Simulation summary

PdLaSb (space group F4̄3m); DFT-HSE06; calculated VBM–CBM gap 0.60 eV
Fe2Re4O16(S2)·12H2O (space group P-1); r2SCAN+rVV10; calculated VBM–CBM gap 1.18 eV
CrAuF₃ (space group P1); r2SCAN+U; calculated VBM–CBM gap 0.00 eV
Ga₅As₃P₂ (space group Imm2); DFT-HSE06; calculated VBM–CBM gap 1.78 eV [observed: GaAs0.6P0.4 (alloy, F-43m): band gap 1.91 eV (300 K)]
Sn₃Pb₅TiRb₂Cs₁₀S₄ (space group P1̄); DFT-HSE06; calculated VBM–CBM gap 1.37 eV
AlScZnMgS₅ (space group P3m1); DFT-HSE06; calculated VBM–CBM gap 1.87 eV
Ge₂B₂O₇ (space group C2/m); DFT-HSE06; calculated VBM–CBM gap 4.72 eV
CaTiB₂O₆ (space group R3̄); DFT-HSE06; calculated VBM–CBM gap 4.91 eV
W₆Co₇NiTl₃Na₉O₃₂ (space group P1); r2SCAN+U; calculated VBM–CBM gap 1.33 eV
MnMoGe (space group Pnma); DFT-PBEsol; calculated VBM–CBM gap 0.00 eV
TiCrPt₂O₆ (space group C2/m); r2SCAN+U; calculated VBM–CBM gap 0.00 eV
Sn₂ZnSiO₅ (space group P2₁2₁2₁); r2SCAN+rVV10; calculated VBM–CBM gap 2.31 eV
SrIn2WTe6 (space group P1); DFT-r2SCAN (remark: without spin-orbit coupling); calculated VBM–CBM gap 0.00 eV
LaRuF7 (space group P21/c); r2SCAN+rVV10; calculated VBM–CBM gap 0.86 eV
Ba₃Ge₄O₆ (space group P1̄); DFT-r2SCAN; calculated VBM–CBM gap 0.45 eV
RbNaN₂O₆ (space group Pc); DFT-HSE06; calculated VBM–CBM gap 5.22 eV
orpiment (As₂S₃); DFT-HSE06; calculated VBM–CBM gap 2.72 eV [observed: band gap 2.6 eV (orpiment, approximate)]
K8Sr2Re3O12(AsO4)3 (space group P3); DFT-HSE06; calculated VBM–CBM gap 3.31 eV
IrY₂Se₅ (space group C2/m); r2SCAN+rVV10; calculated VBM–CBM gap 0.41 eV
NiMgGe₃As₄ (space group P1̄), non-spin-polarized; r2SCAN+rVV10; calculated VBM–CBM gap 0.00 eV
Mg4VO5 (space group R-3m); DFT-HSE06; calculated VBM–CBM gap 3.12 eV
MnTa₇C₈ (space group Fm3̄m); DFT-r2SCAN; calculated VBM–CBM gap 0.00 eV
Y3ScP4 (space group C2/m); DFT-HSE06; calculated VBM–CBM gap 0.00 eV
Sc3Ti2Co2Pd13 (space group P4/mmm); DFT-r2SCAN; calculated VBM–CBM gap 0.00 eV